{"compound": "BMg3N3", "space_group": "No. 123", "system": "Fe substituting for B, 1 in 8", "method": "r²SCAN", "remark": "doubtful", "calculated maximum bandgap in the neighbourhood of the Fermi energy [eV]": 1.573}
{"compound": "M-NbO4Y", "system": "Ba substituting for Nb, 1 in 4", "experimental value": "undoped NbO4Y (monoclinic fergusonite, C2/c): band gap 4.55 eV (powder, UV-vis diffuse reflectance)", "method": "HSE06", "calculated maximum bandgap in the neighbourhood of the Fermi energy [eV]": 2.177, "calculated energy separation between the highest filled and lowest empty states [eV]": 2.147, "total spin magnetic moment of the cell [Bohr magnetons]": 3, "maximum site-projected spin moment [Bohr magnetons]": 0.657}
{"compound": "barium titanium sulfide (Ba3Ti2S7)", "space_group": "No. 139", "method": "HSE06", "calculated maximum bandgap in the neighbourhood of the Fermi energy [eV]": 0.598, "calculated energy separation between the highest filled and lowest empty states [eV]": 0.598}
{"compound": "OsRuP4", "space_group": "P2/m", "system": "Co substituting for Ru, 1 in 8", "method": "DD-RSH-CAM", "calculated maximum bandgap in the neighbourhood of the Fermi energy [eV]": 0.812, "calculated energy separation between the highest filled and lowest empty states [eV]": 0.812, "total spin magnetic moment of the cell [Bohr magnetons]": 1, "maximum site-projected spin moment [Bohr magnetons]": 1.848}
{"compound": "ordered ZnSe0.125Te0.875", "space_group": "No. 8", "method": "GW (G0W0@r2SCAN)", "calculated maximum bandgap in the neighbourhood of the Fermi energy [eV]": 2.094, "calculated energy separation between the highest filled and lowest empty states [eV]": 2.094}
{"compound": "cesium silver selenide (CsAg3Se2)", "space_group": "No. 12", "system": "neutral vacant Se site (site 2 of 2), 36-atom cell", "method": "revM11", "calculated maximum bandgap in the neighbourhood of the Fermi energy [eV]": 6.134, "calculated energy separation between the highest filled and lowest empty states [eV]": 6.134}
{"compound": "H6AlO4I", "space_group": "C2/c", "system": "Hg substituting for Al, 1 in 4", "method": "r²SCAN", "calculated maximum bandgap in the neighbourhood of the Fermi energy [eV]": 3.766, "calculated energy separation between the highest filled and lowest empty states [eV]": 0.171}
{"compound": "Sb2STe2", "space_group": "R3m", "system": "Bi substituting for Te (6-fold site), under +1.2% of biaxial strain in the (0001) plane, 7.14% Bi", "method": "rev-vdW-DF2", "calculated maximum bandgap in the neighbourhood of the Fermi energy [eV]": 0.413, "calculated energy separation between the highest filled and lowest empty states [eV]": 0.000}